Calculated properties

crystal, space group, case, theory, remark, result, experiment
LiCr3O8, C2/m, -, DFT (r2SCAN), -, formation energy from the elements -2.0 eV atom⁻¹, -
Cu₄K₂Te₃, "P6̄2m, no. 189", -, r2SCAN+rVV10, -, formation energy from the elements -0.4 eV atom⁻¹, -
hafnium dioxide (HfO₂), "Pmn2₁, no. 31", -, PBE0, -, theoretical smallest direct gap 6.57 eV; mass density 10.45 g/cm3; energy relative to competing phases 44 meV per atom, "HfO2 (monoclinic, P21/c): smallest direct gap 5.61 eV (powder, 300 K, diffuse reflectance); HfO2 (phase not stated): density 10.108 g/cm³ (X-ray diffraction)"
VNb₄Ta₃, "Im3̄m, no. 229", -, DFT (r2SCAN), -, volume 18 Å3/atom, -
AgDyAs₂, "P4/nmm, no. 129", -, DFT (r2SCAN), -, formation energy from the elements -0.9 eV atom⁻¹, -
ScNi4Be, P6/mmm, -, DFT (r2SCAN), -, volume 12 Å3/atom, -
zircon terbium vanadate, -, -, DFT (PBE), 4f moments left out, magnetic moment per atom 0.0 μB per atom, -
molybdenum mononitride (MoN), "Pnma, no. 62", "double counting: following, kelvin: 600", "PBEsol+DMFT at 600 K, paramagnetic", -, charge gap of the paramagnetic DMFT solution 0.0 eV; DFT+DMFT mass enhancement factor 1.1; DMFT Sommerfeld coefficient per mole of formula units 2.0 mJ/(mol K²); largest persistent on-site moment along one axis in the paramagnetic DMFT solution 0.1 Bohr magnetons; largest unscreened (instantaneous) local moment along one axis within DMFT 1.65 Bohr magnetons, "MoN (hexagonal, ordered, P63mc): band gap 0 eV (a metal, no gap)"
CaMnTeO6, P312, -, r2SCAN+U, -, maximum on-site magnetic moment 2.61 Bohr magnetons; magnetic polarization J 0.00 T; E(lowest non-FM order) − E(FM) -1 meV per magnetic atom, -
BiInO3, Pnma, -, r2SCAN+rVV10, -, mass density 9.08 g/cm3; energy relative to competing phases 23 meV per atom; cohesive energy of the solid 4.35 eV atom⁻¹, -
K3CoCl5, P4/mmm, -, r2SCAN+rVV10, -, maximum on-site magnetic moment 2.53 Bohr magnetons; magnetic polarization J 0.00 T; E(lowest non-FM order) − E(FM) -77.3 meV per magnetic atom, -
TaHf₂LuO₈, "Fmm2, no. 42", -, G0W0 from r2SCAN, -, "smallest vertical quasi-particle gap at the G₀W₀ level with an r²SCAN reference 6.47 eV; E_g,dir − E_g (G0W0 on r2SCAN) 0.12 eV", -
MoHfCa₂O₆, "P2₁/c, no. 14", -, r2SCAN+U, -, volume 12 Å3/atom, -
KCr3Se3S2, C2/m, -, DFT (PBE), -, theoretical VBM–CBM gap 0.4 eV, -
Co₂AgCl₆, "P2₁/m, no. 11", -, hybrid DFT (HSE06), -, HSE06 band gap 1.13 eV, -
rhombohedral rubidium germanium bromide, "R3m, no. 160", -, hybrid DFT (HSE06), -, theoretical smallest direct gap 1.83 eV, -
KTaSe3, Pna21, -, DFT (r2SCAN), -, mass density 5.33 g/cm3; cohesive energy of the solid 4.39 eV atom⁻¹, -
PtCaO₃, "P6₃22, no. 182", -, hybrid DFT (HSE06), -, volume 14 Å3/atom, PtCaO3 (Cmcm): volume 11.40 Å³/atom (diffraction)
Al₃BeHf₂, "R3̄m, no. 166", -, DFT (r2SCAN), -, formation energy from the elements -0.5 eV atom⁻¹, -
ZnBe4O5, P21, -, hybrid DFT (HSE06), -, volume 8 Å3/atom, -
Ni₃Zr, "R3̄m, no. 166", nonmagnetic calculation, DFT (r2SCAN), -, mass density 8.66 g/cm3; cohesive energy of the solid 5.35 eV atom⁻¹; electronic density of states at the Fermi level N(E_F) 0.293 per eV per atom, Ni3Zr (P63/mmc): density 8.3 g/cm³
CoMn₂H₄Cl, "I4mm, no. 107", -, r2SCAN+rVV10, -, formation energy from the elements -0.2 eV atom⁻¹, -
CaGe2P2, R-3m, -, DFT (r2SCAN), -, magnetic moment per atom 0.0 μB per atom, -
PbBaF₄, "I4₁/amd, no. 141", -, hybrid DFT (HSE06), -, theoretical smallest direct gap 6.25 eV, -